r²SCAN+D3(BJ)+SOC run on NbRuGe (space group P-6m2) finished: density of states N(E) averaged over approximately EF ± 0.2 eV = 0.463 states/eV per atom, average Fermi velocity = 6.036 10⁵ m/s
LDA run on Ni₄Al (space group I4/m), (001) facet, thickness t = 3.5 Å finished: density of states N(E) averaged over approximately EF ± 0.2 eV = 1.502 states/eV per atom
HSE06 run on Ni₃Cu₇ (space group C2/m), (010) facet, thickness t = 3.5 Å finished: density of states N(E) averaged over approximately EF ± 0.2 eV = 0.364 states/eV per atom
BLYP run on PdCu₃ (space group I4/mmm), (100) facet, thickness t = 7.4 Å finished: density of states N(E) averaged over approximately EF ± 0.2 eV = 0.315 states/eV per atom
v2-sregTM run on CeIrGe3 (space group I4mm) finished: density of states N(E) averaged over approximately EF ± 0.2 eV = 0.531 states/eV per atom, spin polarisation near the Fermi level = 41.55 %, largest local magnetic moment (spin contribution) = 0.863 μ_B [expt.: ordered moment = 0.62 μB (for Ce, 1.5 K, powder neutron diffraction)]
r²SCAN+SOC run on CaMgAu2 (space group P4/mmm), (110) surface, 7.2 Å film (remark: doubtful) finished: density of states N(E) averaged over approximately EF ± 0.2 eV = 0.533 states/eV per atom
SCAN+rVV10 run on Mg3Y3Au2Cu (space group P-62m) finished: density of states N(E) averaged over approximately EF ± 0.2 eV = 0.742 states/eV per atom
LDA run on KAgF5, (100) film, about 13 Å thick (on the ordered crystal's own axes), with Cl for the outermost F finished: density of states N(E) averaged over approximately EF ± 0.2 eV = 0.371 states/eV per atom
r²SCAN run on HfCrAl₄ (space group Pmma), (001) facet, thickness t = 13.1 Å finished: density of states N(E) averaged over approximately EF ± 0.2 eV = 0.426 states/eV per atom, spin polarisation near the Fermi level = -7.62 %, largest local magnetic moment (spin contribution) = 3.437 μ_B
r²SCAN run on Ru₂CoNiAl₄ (space group I4/mmm) finished: density of states N(E) averaged over approximately EF ± 0.2 eV = 0.458 states/eV per atom
AM05 run on BaAu₃Ge (space group I4mm) finished: density of states N(E) averaged over approximately EF ± 0.2 eV = 0.421 states/eV per atom
AM05 run on MnAu₂Zn, (110) film, approximately 9 Å thick, with Ag on the outermost Au sites finished: density of states N(E) averaged over approximately EF ± 0.2 eV = 0.470 states/eV per atom, largest local magnetic moment (spin contribution) = 4.115 μ_B
HSE06 run on Fe2PtPd (space group P4/mmm), (110) surface, 3.8 Å film (remark: doubtful: the run may have ended in a false, metastable or unconverged electronic or spin state) finished: density of states N(E) averaged over approximately EF ± 0.2 eV = 0.306 states/eV per atom, spin polarisation near the Fermi level = -45.57 %, largest local magnetic moment (spin contribution) = 3.609 μ_B
BEEF-vdW run on Nb₂WS₄Se₂ (space group Cm), sheet, 2L finished: density of states N(E) averaged over approximately EF ± 0.2 eV = 0.695 states/eV per atom
MS-PBEl run on Mg₃PdAl₃Ge₂ (space group P-62m) finished: density of states N(E) averaged over approximately EF ± 0.2 eV = 0.185 states/eV per atom
PBEsol run on V₂CGe (space group R3m), (11-20) facet, thickness t = 8.8 Å finished: density of states N(E) averaged over approximately EF ± 0.2 eV = 0.792 states/eV per atom
r²SCAN run on MnFe₃PtNi₃ (space group P4mm), (110) facet, thickness t = 7.3 Å finished: density of states N(E) averaged over approximately EF ± 0.2 eV = 0.668 states/eV per atom, spin polarisation near the Fermi level = -49.80 %, largest local magnetic moment (spin contribution) = 4.179 μ_B
r²SCAN run on AgIn₅, (010) film, approximately 13 Å thick, with Pb on the outermost In sites (remark: doubtful) finished: density of states N(E) averaged over approximately EF ± 0.2 eV = 0.458 states/eV per atom
PBEsol run on CeAgSi2 (space group Cmcm) finished: density of states N(E) averaged over approximately EF ± 0.2 eV = 1.433 states/eV per atom, spin polarisation near the Fermi level = 27.51 %, largest local magnetic moment (spin contribution) = 0.242 μ_B
HSE06 run on RuRh₃ (space group I4/mmm), (100) facet, thickness t = 9.4 Å (remark: doubtful) finished: density of states N(E) averaged over approximately EF ± 0.2 eV = 0.879 states/eV per atom
r²SCAN run on NiFe (space group P4/nmm), (100) facet, thickness t = 7.3 Å finished: density of states N(E) averaged over approximately EF ± 0.2 eV = 0.876 states/eV per atom, spin polarisation near the Fermi level = -63.03 %, largest local magnetic moment (spin contribution) = 3.052 μ_B
HSE06 run on MgSc₃Fe₂ (space group P4/mmm) finished: density of states N(E) averaged over approximately EF ± 0.2 eV = 0.554 states/eV per atom
HSE06 run on IrGe₂ (space group Fm-3m), (110) facet, thickness t = 16.7 Å finished: density of states N(E) averaged over approximately EF ± 0.2 eV = 0.321 states/eV per atom
PBEsol run on ScZr₂Zn₆ (space group P6/mmm), (10-10) facet, thickness t = 19.2 Å finished: density of states N(E) averaged over approximately EF ± 0.2 eV = 0.896 states/eV per atom